Computed values

Crystal, Symmetry, Case, Theory, Result, observed
tetragonal Ag2CuSn, P4/mmm, -, r2SCAN, C13 79.02 GPa; C33 129.2 GPa; C44 28.67 GPa; νH 0.378; aggregate compressional wave velocity VP 3.738 km s⁻¹; aggregate shear-wave velocity VS 1.658 km s⁻¹, -
rhombohedral LaCsSe2, R-3m, -, r2SCAN, C13 20.62 GPa; C33 57.77 GPa; C44 18.99 GPa; νH 0.263; aggregate compressional wave velocity VP 3.471 km s⁻¹; aggregate shear-wave velocity VS 1.967 km s⁻¹, -
rhombohedral Sr2RhAl, R3m, -, HSE06, C13 10.41 GPa; C33 34.11 GPa; C44 4.53 GPa; νH 0.363; aggregate compressional wave velocity VP 3.181 km s⁻¹; aggregate shear-wave velocity VS 1.476 km s⁻¹, -
tetragonal MgScAg2, P4/mmm, lattice parameters set to MgYAg2 values, r2SCAN, C13 34.72 GPa; C33 64.85 GPa; C44 30.91 GPa; νH 0.271; aggregate compressional wave velocity VP 3.660 km s⁻¹; aggregate shear-wave velocity VS 2.053 km s⁻¹, -
tetragonal ZrZn2Sb, I-4m2, -, PBEsol, C13 56.55 GPa; C33 201.1 GPa; C44 72.95 GPa; νH 0.238; aggregate compressional wave velocity VP 4.954 km s⁻¹; aggregate shear-wave velocity VS 2.904 km s⁻¹, -
SrZnGe2O6, R-3, -, HSE06, C13 34.31 GPa; C33 190.4 GPa; C44 26.72 GPa; νH 0.293; aggregate compressional wave velocity VP 6.231 km s⁻¹; aggregate shear-wave velocity VS 3.373 km s⁻¹, -
trigonal FeCo9Pd2, P3m1, lattice parameters set to FeCo9Ni2 values, PBEsol, C13 185.7 GPa; C33 543.6 GPa; C44 98.55 GPa; largest local spin magnetic moment μ_spin 2.332 μ_B; νH 0.324; aggregate compressional wave velocity VP 6.822 km s⁻¹, -
rhombohedral CO2, R-3m, -, r2SCAN+D3(BJ), C13 0.59 GPa; C33 26.15 GPa; C44 3.40 GPa; νH 0.252, CO2 (Pa-3): Poisson's ratio = 0.26 (80 K)
hexagonal CaAuAs, P-6m2, -, LDA, C13 28.95 GPa; C33 82.20 GPa; C44 24.66 GPa; νH 0.313; aggregate compressional wave velocity VP 3.809 km s⁻¹; aggregate shear-wave velocity VS 1.986 km s⁻¹, -
tetragonal LiNi2Al, P4/mmm, -, PBEsol, C13 91.88 GPa; C33 130.2 GPa; C44 89.87 GPa; νH 0.303, -
tetragonal ordered LiMg0.5Cd0.5Sb, P-4m2, -, LDA, C13 30.43 GPa; C33 72.21 GPa; C44 30.78 GPa; νH 0.251; aggregate compressional wave velocity VP 4.166 km s⁻¹; aggregate shear-wave velocity VS 2.401 km s⁻¹, -
tetragonal MgIn2SnN4, I-42m, -, r2SCAN, C13 117.0 GPa; C33 179.1 GPa; C44 93.23 GPa; νH 0.309; aggregate compressional wave velocity VP 5.997 km s⁻¹; aggregate shear-wave velocity VS 3.152 km s⁻¹, -
tetragonal HfTiNbSn, P4mm, -, PBEsol, C13 97.15 GPa; C33 189.2 GPa; C44 75.40 GPa; νH 0.316; aggregate compressional wave velocity VP 4.581 km s⁻¹; aggregate shear-wave velocity VS 2.374 km s⁻¹, -
kotulskite (PdTe), P63/mmc, -, r2SCAN, C13 77.94 GPa; C33 149.8 GPa; C44 16.45 GPa; νH 0.412; aggregate compressional wave velocity VP 3.834 km s⁻¹; aggregate shear-wave velocity VS 1.482 km s⁻¹, -
Sc2S2Se, R-3m, -, rev-vdW-DF2, C13 12.78 GPa; C33 43.95 GPa; C44 10.07 GPa; νH 0.257, -
tetragonal SrIn2S4, I422, -, PBEsol, C13 16.77 GPa; C33 108.8 GPa; C44 16.26 GPa; νH 0.263; aggregate compressional wave velocity VP 3.834 km s⁻¹; aggregate shear-wave velocity VS 2.173 km s⁻¹, -